Calculated properties

With DFT-HSE06, we obtain for RbCdYBr6 (space group P312) an a of 7.263 Å, a unit cell dimension c of 7.672 Å, a density of 3.630 g/cm^3, a mean nearest-neighbour distance of 2.877 Å and a mean Br–neighbor distance (2 nearest neighbors) of 2.801 Å. Calculations on Sn3S2Te4 (space group No. 156) (on the lattice of Zr3S2Te4) with rVV10 yield a D(E) averaged from about 0.2 eV below to about 0.2 eV above EF of 0.614 states/eV per atom. Calculations on Hf2TiN (space group No. 71) with DFT-r2SCAN yield an atomic volume of 16 Å3/atom. With vdW-DF3-opt1, we obtain for Al2Si2S3O3 (space group No. 1) (remark: doubtful: the cell and its end members may not have kept one structure) a mixing energy relative to AlSiO3 and AlSiS3 in the P-31m structure of 99.08 meV atom⁻¹. With r2SCAN+D3(BJ)-ATM, we obtain for BiInSb2S6 (space group No. 160) an enthalpy of formation of -0.5 eV per atom. With DFT-r2SCAN, we obtain for Sr2AsCl (space group R-3m) an electron effective mass m* of 0.46 m_0. Calculations on rhombohedral Sb (+2.25% shear strain between [1-100] and [0001]) with DFT (LDA) yield a D(E) averaged from about 0.2 eV below to about 0.2 eV above EF of 0.070 states/eV per atom, an E_strained − E_unstrained of 1.783 meV atom⁻¹ and a τ_shear of 0.844 GPa. With DFT-HSE06, we obtain for Li5NI2 (space group Immm) a calculated minimum vertical band gap of 3.540 eV. With DFT-r2SCAN, we obtain for MgCd4S2Se3 (space group No. 44) (+3% biaxial strain in the (001) plane, other dimensions held) (remark: without LO-TO splitting) a highest optical phonon frequency at Γ of 303 1/cm. Calculations on hcp Al (space group P63/mmc) with LDA (VWN) yield a D(E) averaged from about 0.2 eV below to about 0.2 eV above EF of 0.407 states/eV per atom and a Fermi-surface average of vF of 15.16 10⁵ m/s. Calculations on HgAl4As4S (space group No. 160) with DFT-r2SCAN yield a density of 4.551 g/cm^3, a mean nearest-neighbour distance of 2.426 Å, an a of 4.033 Å, a unit cell dimension c of 49.75 Å and an Al-site bond length averaged over the 4 nearest neighbours of 2.449 Å. With DFT-HSE06, we obtain for Y4N3 (space group No. 221) an enthalpy of formation of -1.5 eV per atom. Calculations on MoN (space group No. 194) (-2.4% biaxial strain in the (10-10) plane) with DFT-PBEsol yield a calculated band gap of 0.0 eV. When unstrained MoN (P63mc) is measured, the band gap is 0 eV (a metal, no gap). Calculations on Ca3GeN3 (space group No. 148) with DFT-r2SCAN yield a lowest zone-centre optic mode frequency (negative when imaginary) of 143.5 1/cm, an average lattice thermal conductivity at 300 K of 6.981 W m⁻¹ K⁻¹, a κ_lat ⊥ c at 300 K of 7.262 W m⁻¹ K⁻¹, a κph ∥ c at 300 K of 6.418 W m⁻¹ K⁻¹ and an average lattice thermal conductivity of the isotopically pure crystal at 300 K of 7.055 W m⁻¹ K⁻¹. With DFT-HSE06, we obtain for SrYScTe4 (space group No. 10) (+0.8% biaxial strain in the (001) plane) a calculated minimum vertical band gap of 1.320 eV, an E_strained − E_unstrained of 0.971 meV atom⁻¹ and an average in-plane stress (σxx + σyy)/2 (tensile > 0) of 0.535 GPa. With MACE-MPA-0 (machine-learned potential), we obtain for In4Sb3Bi (space group P-43m) (+4.5% biaxial strain in the (001) plane) a lowest zone-centre optic mode frequency (negative when imaginary) of 38.06 1/cm.